{"formula": "SnBeAg2Se4", "sg": "I-4", "xc": "r2SCAN+rVV10", "phonon frequency with the largest IR intensity [cm^-1]": 468, "integrated intensity of the strongest infrared band [km/mol per formula unit]": 897, "total integrated infrared absorption intensity per unit volume [km/mol per Å³]": 9.87, "strongest IR peak intensity normalized to the sum of all IR intensities [%]": 47, "highest zone-centre vibrational wavenumber excluding the longitudinal-optical (LO) shift [cm^-1]": 468}
{"formula": "CaTe", "sg": "Pm-3m", "xc": "PBE0", "net spin moment [μB per atom]": 0.00}
{"formula": "ScDy2", "sg": "P6_3/mmc", "xc": "optB86b-vdW", "ρ_calc [g/cc]": 7.34, "energy relative to the most stable decomposition products [meV atom⁻¹]": 32, "N(EF) [per eV per atom]": 1.37}
{"formula": "V3C", "sg": "P6_322", "case": "(10-11)-oriented surface", "xc": "r²SCAN", "WF [eV]": 3.66}
{"formula": "FeTl3Cl5", "sg": "I4/mcm", "xc": "r²SCAN", "net spin moment [μB per atom]": 0.00}
{"formula": "NaY(SeO3)2", "sg": "R3", "xc": "r2SCAN+rVV10", "calculated bandgap [eV]": 4.16}
{"formula": "Ta2Se", "sg": "P4/nmm", "xc": "the Boltzmann equation for a metal (on r2SCAN's electron-phonon coupling, with PBEsol's spin-orbit correction)", "r2SCAN electron mean free path at room temperature, including any spin-orbit correction [nm]": 2.3, "intrinsic (phonon-limited) resistivity ρe-ph at room temperature (r²SCAN plus SOC correction, if any) [μΩ-cm]": 198.54, "300 K resistivity of 8-nm-wide square nanowires from r2SCAN, corrected for spin-orbit interaction where applicable [μΩ-cm]": 183.2, "Drude relaxation time at room temperature (r2SCAN, with any spin-orbit correction) [fs]": 5.4, "resistivity anisotropy ρ_max/ρ_min (r2SCAN, with any spin-orbit correction)": 3.29, "phonon-limited resistivity at room temperature along the most conductive direction (r2SCAN, with any spin-orbit correction) [μΩ-cm]": 152.47}
{"formula": "W4Nb", "sg": "C2/m", "xc": "r²SCAN", "ρ_calc [g/cc]": 16.94, "energy relative to the most stable decomposition products [meV atom⁻¹]": 9, "crystal binding energy relative to isolated atoms [eV atom⁻¹]": 7.71, "N(EF) [per eV per atom]": 0.37}
{"formula": "perovskite ScYO3", "xc": "HSE06, on the structure from r2SCAN, of the electrons alone, at long wavelengths", "HSE06 birefringence": 0.046, "HSE06 refractive index": 2.018}
{"formula": "YB2C2", "sg": "P4/mbm", "xc": "GGA-PBEsol", "ρ(300 K) for 8 nm × 8 nm wire [μΩ-cm]": 31.2}
{"formula": "Y5N4", "sg": "P-3m1", "case": "(02-27) surface", "xc": "r²SCAN", "WF [eV]": 2.44}
{"formula": "Zn4TeSe2S", "sg": "I-42m", "case": "(102)-oriented surface", "xc": "r²SCAN", "surface energy per unit area [J/m2]": 0.40}
{"formula": "antiperovskite Ce3AlN", "sg": "Pm-3m", "case": "(111) surface", "xc": "r²SCAN", "WF [eV]": 3.24}
{"formula": "alpha-VTeO4", "sg": "P21/c", "xc": "r2SCAN+U+rVV10", "ρ_calc [g/cc]": 5.19, "energy relative to the most stable decomposition products [meV atom⁻¹]": 15}
{"formula": "Rb2SeO4", "sg": "Pnma", "xc": "r²SCAN", "formation energy per atom [eV atom⁻¹]": -1.55, "measured": "formation enthalpy -1114.2 kJ/mol (298 K)"}
{"formula": "ZnSnB2O6", "sg": "R-3", "xc": "Boltzmann equation in the hybrid HSE06", "coherence fraction κC/κL at room temperature (HSE06, BTE) [%]": 2.94, "max/min LTC anisotropy at room temperature (DFT-HSE06 + BTE)": 1.39, "HSE06 lattice thermal conductivity along the least conductive direction at room temperature [W/m·K]": 7.15, "mean relative phonon linewidth at room temperature (BTE, HSE06) [%]": 1.31, "average lattice thermal conductivity at room temperature from the Boltzmann transport equation (HSE06) [W/m·K]": 8.99}
{"formula": "Mg3Li2Si2", "sg": "R3m", "xc": "r2SCANh", "formation energy per atom [eV atom⁻¹]": -0.24}
{"formula": "Zn2HgSe3", "sg": "Cc", "xc": "r2SCANh", "calculated bandgap [eV]": 1.42}
{"formula": "CuAu-I-type PdMn", "xc": "PBEsol, at 300 K with vibrations", "V(300 K) from PBEsol including phonons [Å³ per atom]": 13.99, "measured": "volume 14.84 Å³/atom (diffraction)"}
{"formula": "RhAsS", "sg": "P213", "case": "carriers: electrons", "xc": "HSE06 with spin-orbit coupling where it matters, over all directions", "me* [m₀]": 1.61}
{"formula": "ZnHo2Sb4", "sg": "P-4m2", "case": "(113)-oriented surface", "xc": "r²SCAN", "surface energy per unit area [J/m2]": 0.70}
{"formula": "TiIn2O5", "sg": "Pnma", "xc": "r²SCAN", "incompressibility [GPa]": 183}
{"formula": "Al3BN4", "sg": "Cm", "xc": "r²SCAN", "electronic contribution to the dielectric constant from r2SCAN": 4.46}
{"formula": "Al2InP3", "sg": "Cc", "xc": "derived from AMSET without the carriers' screening of phonons (r2SCAN's bands fitted to HSE06's, with spin-orbit coupling), and from the phonons' Boltzmann equation (r2SCAN)", "n-type zT_max at 900 K with κ_lat extrapolated from 300 K": 0.296}
{"formula": "Sn2MgO5", "sg": "Cmcm", "xc": "DD-RSH-CAM with spin-orbit coupling", "calculated bandgap [eV]": 5.35}
{"formula": "orthorhombic Ni2Ge", "xc": "r²SCAN", "formation energy per atom [eV atom⁻¹]": -0.26, "measured": "formation enthalpy -110.1 kJ/mol"}
{"formula": "TiCuAg2O4", "sg": "P2/m", "xc": "Boltzmann equation in r2SCAN+U", "remark": "without scattering by spins", "ratio of κph along the most conductive direction to that along the least conductive (300 K, Boltzmann equation, r²SCAN+U)": 3.32, "κ_lat along the lowest-conductivity axis (T = 300 K, BTE, r²SCAN+U) [W/m·K]": 3.24, "average κ_lat (r2SCAN+U, 300 K) [W/m·K]": 8.10}
{"formula": "SnZn2GeN4", "sg": "Pmn2_1", "xc": "r2SCANh", "net spin moment [μB per atom]": 0.00}
{"formula": "BaAg4Ga2", "sg": "Cmmm", "xc": "r²SCAN", "V/N [Å³ per atom]": 21.7}
{"formula": "SnKSb", "sg": "P6_3mc", "case": "temperature: 600, bands: hse06, doping: 19", "xc": "Boltzmann transport with scattering in proportion to the density of states (r2SCAN's bands fitted to HSE06's, with spin-orbit coupling)", "thermopower at n = 10¹⁹ cm⁻³ and T = 600 K with a scattering rate proportional to the density of states [μV K⁻¹]": -216, "thermopower at 600 K for 10¹⁹ cm⁻³ hole doping with a scattering rate proportional to the density of states [μV K⁻¹]": 206}
{"formula": "SnMnCd2O6", "sg": "R3", "xc": "HSE06, on the structure from r2SCAN, of the electrons alone, at long wavelengths", "n": 2.218, "birefringence": 0.114}
{"formula": "CaYO4B", "sg": "Pnma", "xc": "r²SCAN", "remark": "without LO-TO splitting", "highest phonon wavenumber at q = 0 (without LO–TO splitting) [cm^-1]": 1345}